RhCu2Ag2 [C2/m]; AM05; cell volume per atom: 13.9 Å3/atom
YPtPdIn [#216]; HSE06; cell volume per atom: 19.3 Å3/atom
L12 NbRu₃, (111) plane strained biaxially by -0.8%; PET-OMat-S (machine-learned potential); cell volume per atom: 14.7 Å3/atom
CaZn₂Al₂Se₆ [#1]; PET-OMAD-S (machine-learned potential); cell volume per atom: 25.7 Å3/atom
Mg₆TiO₈ [#225], uniaxially strained by +0.75% along [001]; MS1; cell volume per atom: 10.1 Å3/atom
Fe2Co3Ge [P-3m1], -3% uniaxial strain along [0001]; MACE-MPA-0 (machine-learned potential); cell volume per atom: 11.5 Å3/atom
TiTaNi2Al4 [Pmm2], -1% uniaxial strain along [001]; PBEsol; cell volume per atom: 14.1 Å3/atom
Ge5Pb3C6 [Cm]; r²SCAN; cell volume per atom: 17.1 Å3/atom
ZrNbGe₂Sb₂ [#99], (001) plane strained biaxially by -1%; r²SCAN; cell volume per atom: 19.8 Å3/atom
alpha-quartz germanium dioxide [#152], (0001) plane strained biaxially by +1.5%; HSE06; cell volume per atom: 14.4 Å3/atom; vs experiment: unstrained GeO2 (P3121): volume 13.54 Å³/atom (298 K, diffraction)
AlB₂As₂Sb [#156]; PBEsol; cell volume per atom: 18.1 Å3/atom
Hf₂SnS₄TeSe [#8]; r2SCAN+D3(BJ); cell volume per atom: 25.5 Å3/atom